1. HfTi2Ni3PdAs4 in Pm: r2SCAN volume 15.4 Å³/atom
2. Mg2MnO3 in Immm: r²SCAN+U volume 9.9 Å³/atom
3. Ce3ScHf2P6 in C2/m: r2SCAN volume 21.6 Å³/atom
4. TlP4N7 in Pmn21: r2SCAN volume 11.9 Å³/atom
5. YMnZn11 in C2/m: r2SCAN volume 15.2 Å³/atom
6. Pd3AuIn in Cmcm: r2SCAN volume 16.8 Å³/atom
7. TiFeSi in P-62m: r2SCAN volume 13.2 Å³/atom; vs experiment: TiFeSi (Ima2): volume 13.23 Å³/atom (diffraction)
8. Sc3Pd2AuIn3 in P-62m: r2SCAN volume 19.7 Å³/atom
9. Li3Dy2ErSe6 in C2/m: r2SCAN volume 22.9 Å³/atom
10. CsSnPO4 in Pnma: r2SCAN volume 19.8 Å³/atom
11. C11H21AuCl4N2 in Cmc21: r²SCAN+rVV10 volume 10.5 Å³/atom
12. MnTa6C3S6 in C2/m: r2SCAN volume 15.7 Å³/atom